Crystal	Symmetry	System	Functional	Remark	Result	observed
tetragonal lanthanum silver oxysulfide	P4/nmm, #129	(100) surface plane, 8.1 Å film	DFT (PBEsol)	-	ionization potential (IP) 4.05 eV	-
trigonal rubidium iron molybdate	P-3m1, #164	-	PBEsol+U	-	magnetic moment per atom 0.42 μ_B/atom	-
orthorhombic CePtSi2	Cmcm, #63	(001) surface plane, 4.2 Å film	DFT (PBE)	-	spin polarization P close to the Fermi level 45.16 %; largest on-site spin moment 0.719 μB	-
trigonal TaVNbN3	P3, #143	-	PET-OMat-S (machine-learned potential)	-	isotropic aggregate VS 4.089 km/s; Debye temperature from elastic constants 609.7 K	-
rhombohedral NaYbS2	R-3m, #166	V_{Yb}^{0}, 28-atom cell	DFT (r2SCAN)	-	average outward displacement of the defect's nearest neighbors 0.062 Å; greatest distance moved by any host atom 0.098 Å	-
rhombohedral ordered Ge1.5Si1.5N4	R3, #146	V_{Ge}^{0}, 28-atom cell	DFT-LDA	-	M_tot per cell 4 μB	-
orthorhombic ordered PtSi0.5Ge0.5	Pmc2_1, #26	-	MACE-MPA-0 (machine-learned potential)	-	bulk modulus B0 166 GPa	-
monoclinic MgAg2	C2/m, #12	-	PET-OMat-S (machine-learned potential)	-	mean atomic volume 18.4 Å3/atom	-
RbSn3	-	(0001) film, about 8 Å thick	DFT (PBE)	-	density of electronic states g(E) within roughly 0.2 eV on either side of the Fermi level 0.408 states/eV per atom	-
monoclinic AgAl	P2/m, #10	Zn_{Ag} (next to 10 Ag and 2 Al), 1 in 16	DFT (PBE)	-	a-axis lattice constant 5.092 Å; lattice constant b 2.913 Å; lattice constant c 9.281 Å; average distance from the impurity site to the 12 nearest atoms 2.883 Å; lattice volume change on a per-atom basis -0.581 %	-
α-lanthanum dicarbide	-	-	DFT-LDA	-	mean atomic volume 16.2 Å3/atom	volume 16.95 Å³/atom (diffraction)
W4S7Te	P3m1	Cl substituting for S (site 2 of 7), 1 in 21	PBE+D3(BJ)	-	energy of substitution 1.75 eV	-
tetragonal Y2CoGa8	P4/mmm, #123	-	DFT (r2SCAN)	-	density of electronic states g(E) within roughly 0.4 eV on either side of the Fermi level 0.324 states/eV per atom	-
Si	P-1	-	HSE06@PBE	-	calculated largest spacing between adjacent energy levels near the Fermi level 0.782 eV; calculated energy gap between occupied and unoccupied states 0.782 eV	Si (adamantine, Fd-3m): band gap 1.12 eV (300 K)
pyrite-type nickel disulfide	-	(110) surface plane, 3.9 Å film	DFT (PBEsol)	-	average nearest-neighbor distance 2.103 Å; film thickness t from the outermost nuclear positions 4.471 Å; closest atom–atom distance 2.088 Å	-
triclinic HfZr2SnO8	P-1, #2	-	hybrid DFT (HSE06)	doubtful: it includes the strain energy of another functional's geometry	energy of mixing ΔE_mix (reference states: HfZr3O8 and HfSn3O8, both in space group C2/m) 11.96 meV/atom	-